rhombohedral LiBr (R-3) / DFT-PBE / enthalpy of formation: -1.5 eV atom⁻¹; vs experiment: LiBr (Fm-3m): formation enthalpy -350.2 kJ/mol (298 K, thermochemical tables)
monoclinic LiFeBr4 (P21/c) / r2SCAN+rVV10 / enthalpy of formation: -1.0 eV atom⁻¹
monoclinic FeScNb2O8 (P2/c) / r2SCAN+U / enthalpy of formation: -3.0 eV atom⁻¹
triclinic Hg6Ge3Se11 (P1) / DFT-r2SCAN / enthalpy of formation: -0.2 eV atom⁻¹
tetragonal Sr3Cd2Zn4Ga6 (I4/mmm) / DFT-r2SCAN / enthalpy of formation: -0.4 eV atom⁻¹
monoclinic K2S2O7 (C2) / r2SCAN+rVV10 / enthalpy of formation: -1.8 eV atom⁻¹; vs experiment: K2S2O7 (monoclinic, C2/c): formation enthalpy -1984.5 kJ/mol (298 K)
orthorhombic LiH2PO4 (Fdd2) / DFT-r2SCAN / enthalpy of formation: -1.9 eV atom⁻¹; vs experiment: LiH2PO4 (Pna21): formation enthalpy -1586.6 kJ/mol (298 K)
Sr2Pt2In (Immm) / DFT-r2SCAN / enthalpy of formation: -0.9 eV atom⁻¹
monoclinic RbAuAs2 (C2/m) / r2SCAN+rVV10 / enthalpy of formation: -0.3 eV atom⁻¹
monoclinic MgV2O2(PO4)2 (C2/m) / r2SCAN+U / enthalpy of formation: -2.6 eV atom⁻¹
orthorhombic K2Li2GeS4 (C222) / DFT-HSE06 / enthalpy of formation: -1.2 eV atom⁻¹
hexagonal Y2ZrO2S2 (P63/mmc) / DFT-r2SCAN / enthalpy of formation: -3.0 eV atom⁻¹
orthorhombic RbUN2 (Imma) / DFT-r2SCAN / enthalpy of formation: -1.0 eV atom⁻¹
tetragonal Rb4Pb4Sn5 (I4mm) / DFT-r2SCAN / enthalpy of formation: -0.3 eV atom⁻¹
spinel CuCr2Se4 / r2SCAN+rVV10 / enthalpy of formation: -0.7 eV atom⁻¹
TlSrPbTaO6 (R3) / DFT-r2SCAN / enthalpy of formation: -2.2 eV atom⁻¹
monoclinic NaBiO2 (C2/c) / DFT-HSE06 / enthalpy of formation: -1.3 eV atom⁻¹
monoclinic TlCrHfSe4 (P2/m) / DFT-r2SCAN / enthalpy of formation: -1.1 eV atom⁻¹
triclinic Cl8O7 (P1) / r2SCAN+D4 / enthalpy of formation: 0.1 eV atom⁻¹
monoclinic NiTa2Se7 (C2/m) / DFT-r2SCAN / enthalpy of formation: -0.7 eV atom⁻¹
Ba2Cu2USe5 (C2/m) / r2SCAN+rVV10 / enthalpy of formation: -1.6 eV atom⁻¹
SrSc2O4 (Cmcm) / r2SCAN+U / enthalpy of formation: -3.7 eV atom⁻¹
PbAu2S2 (C2/c) / optB86b-vdW / enthalpy of formation: -0.2 eV atom⁻¹
cubic BaHfF6 (Fm-3m) / PBE0 / enthalpy of formation: -4.1 eV atom⁻¹
SnNbS2 (P63/mmc) / r2SCAN+rVV10 / enthalpy of formation: -1.0 eV atom⁻¹
tetragonal LiAl3P2Se2 (P-4m2) / r2SCAN+rVV10 / enthalpy of formation: -1.0 eV atom⁻¹
orthorhombic EuIrGe (Pnma) / DFT-r2SCAN / enthalpy of formation: -0.7 eV atom⁻¹
Sr2CoO3Cl (P21/m) / r2SCAN+U / enthalpy of formation: -2.4 eV atom⁻¹
tetragonal NiPt3 (I4/mmm) / DFT-PBEsol / enthalpy of formation: 0.0 eV atom⁻¹
tetragonal CaRu4B4 (P42/n) / DFT-PBE / enthalpy of formation: -0.4 eV atom⁻¹
tetragonal TlAg5Se3 (P4/mbm) / r2SCAN+rVV10 / enthalpy of formation: -0.2 eV atom⁻¹
tetragonal Rb2CuAuCl6 (I4/mmm) / r2SCAN+D3 / enthalpy of formation: -1.3 eV atom⁻¹